Calculated properties

HfSnS2Se2 in No. 156 was studied in rev-vdW-DF2, where its cell volume per atom equals 24.1 Å^3/atom.

h-BN in No. 194 (+1.2% biaxial strain in the (0001) plane) was studied in rev-vdW-DF2, where its cell volume per atom equals 9.2 Å^3/atom. Experimentally, unstrained BN (P63/mmc) has a volume of 9.04 Å³/atom (diffraction).

NbMnSi in No. 189 was studied in LAK, where its mean density of states in a window of roughly ±0.2 eV centred on E_F equals 0.651 states/eV per atom, its spin polarisation near the Fermi level equals -3.42 % and its maximum atom-resolved spin moment equals 3.157 μB.

PbS in No. 63 was studied in rev-vdW-DF2, where its cell volume per atom equals 26.0 Å^3/atom. In the lab, PbS (Fm-3m) shows a volume of 25.98 Å³/atom (200 K, diffraction).

Within PBE0@PBE, alpha-PbO2-type SnO2 in No. 60 is found to have a calculated band gap E_g of 3.75 eV. When SnO2 (Pbcn) is measured, the band gap is 3.74 eV (film, optical transmission).

Within PET-OMat-S (machine-learned potential), Li2BiSbS6 in No. 148 is found to have a cell volume per atom of 22.6 Å^3/atom.

BiSbTe3 in No. 26 (+1.6% biaxial strain in the (001) plane) was studied in PBE+D3(BJ), where its maximum distance from Sb to its first-shell neighbors equals 3.301 Å and its strain component in the direction normal to (001) equals -1.663 %.

Within HSE06@PBE, Mo4S5Se3 in No. 156 is found to have a calculated band gap E_g of 0.69 eV.

Within PET-OMat-S (machine-learned potential), Pb2Hg6SeSTe6 in No. 160 is found to have a min. optical phonon freq. at Γ (imag. as negative) of 14.89 cm⁻¹.

Within LAK, WTeO6 in No. 59 (remark: doubtful) is found to have a mean density of states in a window of roughly ±0.4 eV centred on E_F of 0.138 states/eV per atom.

Within PBEsol, Ba2ZrSnO6 in No. 123 (+3% uniaxial strain along [001]) is found to have a calculated band gap E_g of 1.99 eV. Experiment gives unstrained BaZr0.5Sn0.5O3 (alloy, Pm-3m) a band gap of 4.2 eV (UV-vis diffuse reflectance at room temperature).

HfNb2TiSi8 in Amm2 was studied in MACE-MPA-0 (machine-learned potential), where its compression modulus equals 166 GPa.

Within MACE-MPA-0+D3(BJ) (machine-learned potential), BiSb3SeTe5 in No. 160 is found to have a VRH shear modulus G of 17.33 GPa, a VRH Young's modulus of 44.85 GPa, an elastic constant C11 of 66.85 GPa, an elastic constant C12 of 22.71 GPa, an elastic constant C13 of 28.02 GPa and an elastic constant C33 of 41.55 GPa.

Within PBEsol, mullite-type Bi2Al4O9 (-2.25% biaxial strain in the (001) plane) is found to have a maximum distance from O to its first-shell neighbors of 2.171 Å and a strain component in the direction normal to (001) of 1.355 %.

InAlO3 in No. 140 was studied in SCAN (remark: doubtful), where its hole effective mass m_h* harmonically averaged over directions equals 2.207 m_e.

GaB3N2P2 in No. 156 was studied in GFN1-xTB (tight binding), where its calculated band gap E_g equals 0.00 eV.

Ir7Ni in No. 12 (+2.4% biaxial strain in the (100) plane, other dimensions held) was studied in PBE, where its mean density of states in a window of roughly ±0.2 eV centred on E_F equals 1.165 states/eV per atom.

InGaN2 in No. 115 was studied in PBEsol (remark: without LO-TO splitting), where its highest Γ-point phonon frequency equals 611 cm⁻¹.

CaFeOS in Pmmm was studied in PBE, where its formation energy equals -1.32 eV atom⁻¹.

Within SCAN, Pb2RuTiO6 in No. 87 (remark: doubtful: it includes the strain energy of another functional's geometry) is found to have a formation energy of -1.87 eV atom⁻¹.

Within MACE-MPA-0 (machine-learned potential), SrPbRu2O6 in I-42m is found to have a formation energy of -1.49 eV atom⁻¹.

LiInOTe in No. 25 (-1.5% biaxial strain in the (001) plane) was studied in PBE (remark: doubtful), where its shortest bond length from O to its first coordination sphere equals 2.154 Å and its maximum distance from O to its first-shell neighbors equals 2.155 Å.

Within PBEsol, Ga2AlP2As in No. 156 is found to have a calculated direct band gap of 1.308 eV.

RbO in No. 194 was studied in HSE06@PBE, where its calculated band gap E_g equals 4.14 eV.

Within GFN1-xTB (tight binding), Ag in No. 63 is found to have a cell volume per atom of 19.7 Å^3/atom. In experiments on Ag (Fm-3m), the volume is 17.06 Å³/atom (diffraction).

Within r²SCAN, Mn2Ni2N in Cmmm is found to have a magnetization M of 1.61 Bohr magnetons per atom.

Within PBEsol, MnZnS2 in No. 8 (-1% biaxial strain in the (010) plane) is found to have a maximum atom-resolved spin moment of 3.967 μB, an E(ε) − E(0) of 1.438 meV atom⁻¹ and a half-trace of the in-plane stress tensor (compression negative) of -1.113 GPa.

Sn2PbSi5 in No. 6 (+2.4% biaxial strain in the (001) plane) was studied in PBEsol, where its mean density of states in a window of roughly ±0.2 eV centred on E_F equals 0.041 states/eV per atom.

CdHgTe2 in P3m1 (-0.5% uniaxial strain along [11-20]) was studied in PBE, where its min. optical phonon freq. at Γ (imag. as negative) equals 20.66 cm⁻¹.

Cd2SSe in No. 156 was studied in PBEsol0, where its calculated band gap E_g equals 2.10 eV.

TaNiSi4 in No. 166 was studied in WC (remark: doubtful: it includes the strain energy of another functional's geometry), where its formation energy equals -0.25 eV atom⁻¹.

Sn2BrI3 in No. 156 was studied in PBE+D3(BJ), where its calculated band gap E_g equals 1.69 eV.